formula  symmetry  case  theory  remark  result  lab value
HfFe6Ge6  P6/mmm  (10-10) plane strained biaxially by -0.8%  BLYP  -  density of states within about 0.4 eV of the Fermi energy 0.972 states/eV per atom; spin polarization near the Fermi level -33.93 %; maximum site-projected spin moment 1.521 Bohr magnetons  HfFe6Ge6 (P6/mmm): ordered moment 1.9 μB (for Fe, at a low temperature, by neutron diffraction, on a powder)
ordered NbTe0.25S1.75  P3m1  -  DFT-LDA  -  density of states within about 0.4 eV of the Fermi energy 0.550 states/eV per atom  -
EuNi4Sb2  P42/mnm  -  HSE12s  -  density of states within about 0.4 eV of the Fermi energy 0.297 states/eV per atom; spin polarization near the Fermi level 2.44 %; maximum site-projected spin moment 6.907 Bohr magnetons  -
YRu3AlSn  P63/mmc  (0001) plane strained biaxially by +2.4%  r2SCAN+D3(BJ)-ATM  -  density of states within about 0.4 eV of the Fermi energy 1.022 states/eV per atom; strain energy 16.49 meV atom⁻¹; average in-plane stress (tensile positive) 5.848 GPa  -
Nb7C2N5  Immm  -  DFT-LDA  -  density of states within about 0.4 eV of the Fermi energy 0.436 states/eV per atom  -
Ag3CrF7  Cm  -  DFT (PBEsol)  -  density of states within about 0.4 eV of the Fermi energy 0.440 states/eV per atom; spin polarization near the Fermi level 76.62 %; maximum site-projected spin moment 1.906 Bohr magnetons  -
MnFe2Ni8  C2/m  uniaxial [100] strain of +1.2%  DFT (PBEsol)  -  density of states within about 0.4 eV of the Fermi energy 1.121 states/eV per atom; spin polarization near the Fermi level -33.22 %; maximum site-projected spin moment 3.122 Bohr magnetons; strain energy 1.189 meV atom⁻¹; longitudinal stress in uniaxial tension (+) or compression (−) 2.834 GPa  -
TaCoSe5  Cmcm  at the lattice parameters of TaCoTe5  optB88-vdW  doubtful: the cells may be in different spin or electronic states, so their differences needn't come from the stated change  density of states within about 0.4 eV of the Fermi energy 0.629 states/eV per atom  -
ordered Ba0.5Sr0.5AgAs0.5Sb0.5  Imm2  -  DFT (PBEsol)  -  density of states within about 0.4 eV of the Fermi energy 0.152 states/eV per atom  -
VCo4Ga3  Cmcm  -  optPBE-vdW  -  density of states within about 0.4 eV of the Fermi energy 0.744 states/eV per atom; spin polarization near the Fermi level 29.59 %; maximum site-projected spin moment 0.530 Bohr magnetons  -
HfZn3AlGa2  P1  -  HSE06 hybrid DFT  -  density of states within about 0.4 eV of the Fermi energy 0.219 states/eV per atom  -
Sr3In2O4Te2  R-3m  at 6 GPa  HSE12  -  density of states within about 0.4 eV of the Fermi energy 0.223 states/eV per atom  -